{"formula": "CeMg2Ni", "sg": "Cmcm", "xc": "DFT-r2SCAN", "cell volume per atom [Å³/atom]": 21.5}
{"formula": "RhAgRb2Br6", "sg": "P-3m1", "xc": "r2SCAN+rVV10", "cell volume per atom [Å³/atom]": 30.6}
{"formula": "ZnLi2Ge", "sg": "P6_3/mmc", "experiment": "ZnLi2Ge (F-43m): volume = 14.28 Å³/atom (diffraction)", "xc": "DFT-PBE", "cell volume per atom [Å³/atom]": 16.5}
{"formula": "Ag2Se", "sg": "Fm-3m", "experiment": "Ag2Se (P212121): volume = 19.86 Å³/atom (290 K, diffraction)", "xc": "DFT-r2SCAN", "cell volume per atom [Å³/atom]": 21.8}
{"formula": "SnP", "sg": "P63/mmc", "xc": "optB86b-vdW", "cell volume per atom [Å³/atom]": 26.9}
{"formula": "MgAl2O7B2", "sg": "P-31c", "xc": "DFT-HSE06", "cell volume per atom [Å³/atom]": 11.6}
{"formula": "antiperovskite SnSc3C", "xc": "DFT-PBE", "cell volume per atom [Å³/atom]": 18.6}
{"formula": "HfBaTe3", "sg": "P6_3/mmc", "xc": "DFT-r2SCAN", "cell volume per atom [Å³/atom]": 35.1}